Task: estimate the r²SCAN+U result for monoclinic Y2MoO6.
Answer: volume 12.7 Å^3/atom
In the lab, it shows a volume of 12.70 Å³/atom (diffraction).

Q: What does r²SCAN+rVV10 give for orthorhombic cesium strontium chloride (space group Pnma, no. 62)?
A: The volume is 34.7 Å^3/atom.

Q: What does r2SCAN give for Fe4O5 (space group Cmcm, no. 63)?
A: The G-modulus is 77 GPa and the Young's modulus is 205 GPa.

Task: estimate the HSE06 result for Ca2GeO4 (space group Pbam).
Answer: calculated direct band gap 4.75 eV, mass per unit volume 4.37 g cm⁻³ and energy above the convex hull of competing phases 159 meV per atom
Experiment gives Ca2GeO4 (γ, olivine type, Pnma) a density of 3.53 g/cm³.

Task: estimate the PBEsol result for Ti5Si2C3 (space group R-3m).
Answer: G-modulus 142 GPa and Young's modulus 341 GPa

Task: estimate the r²SCAN+rVV10 result for Li2MgGe (space group F-43m).
Answer: G-modulus 38 GPa and Young's modulus 90 GPa

Q: What does r²SCAN+U give for MoSi2O6 (space group C2/c, no. 15)?
A: The formation energy from the elements is -2.68 eV/atom.

Q: What does r²SCAN+rVV10 give for a neutral Se vacancy in wurtzite CdSe (space group P63mc)?
A: The change in total supercell magnetisation on introducing a vacancy is 0.00 Bohr magnetons.

Q: What does r2SCAN give for Y2Rh2Si (space group C2/c, no. 15)?
A: The magnetization M is 0.00 μB/atom.

Q: What does r²SCAN+rVV10 give for alpha-tin selenide (space group Pnma, no. 62)?
A: The bulk modulus B0 is 30 GPa.
When it is measured, the bulk modulus is 31.1 GPa (alpha-SnSe, GeS type, orthorhombic Pnma, synchrotron powder XRD in DAC).

Q: What does r²SCAN+rVV10 give for NaSb4Te7 (space group P-3m1, no. 164)?
A: The magnetization M is 0.00 μB/atom.

Q: What does r2SCAN give for Zr8C4O3 (space group C2/m)?
A: The G-modulus is 125 GPa and the Young's modulus is 311 GPa.